Simulation summary

DFT-PBE predicts that α-cristobalite silicon dioxide (remark: without LO-TO splitting) has a highest-frequency Γ mode without LO–TO splitting of 1173 cm⁻¹. Experiment gives it a highest zone-centre phonon of 1196 cm⁻¹ (powder, infrared spectroscopy). GFN1-xTB (tight binding) gives B3NP2 (P3m1, no. 156) (+0.75% [11-20] uniaxial strain) a theoretical bandgap of 0.28 eV. PBE+U gives In2Tl2Pt4Eu (P63/mmc, no. 194) an a of 4.690 angstrom and a cell length c of 20.92 angstrom. DFT-HSE06 predicts that GaInScN3 (P3m1, no. 156) (under biaxial strain of -2.4% in the (10-10) plane) has a theoretical Eg^dir of 3.161 eV. PBE+D3(BJ) predicts that ZrPbN2 (P3m1, no. 156) (at 1.5 GPa) has an a of 3.503 angstrom, a cell length c of 7.105 angstrom, a volumetric mass density of 7.178 g/cm^3, a mean NN distance of 2.125 angstrom, a shortest Zr–neighbor distance in the first coordination shell of 2.038 angstrom and a longest Zr bond length in the first coordination shell of 2.083 angstrom. DFT-PBEsol predicts that Zr4CoAg (I422) has a near-Fermi-level density of states (DOS, window half-width ≈ 0.2 eV) of 1.241 states/eV per atom. DFT-PBE gives CsCl-type cesium hydride (Pm-3m, no. 221) ([110]–[001] shear strain: +2.25%) (remark: without LO-TO splitting) a highest-frequency Γ mode without LO–TO splitting of 312 cm⁻¹. DFT-PBE predicts that VTi2HfSi4 (Pmmm, no. 47) has a formation energy from the elements of -0.42 eV/atom. DFT-PBEsol gives a two-dimensional (2D) nanosheet of Cd3ICl5 a theoretical Eg^dir of 3.534 eV. PBE+D3(BJ) predicts that LiAgS (F-43m) has a volume per atom of 17.0 Å3/atom. DFT (LDA) gives ZnMgSeTe (Pmm2, no. 25) (remark: without LO-TO splitting) a highest-frequency Γ mode without LO–TO splitting of 294 cm⁻¹. DFT-PBEsol predicts that TiMg14Li (Amm2, no. 38) has a volume per atom of 21.7 Å3/atom.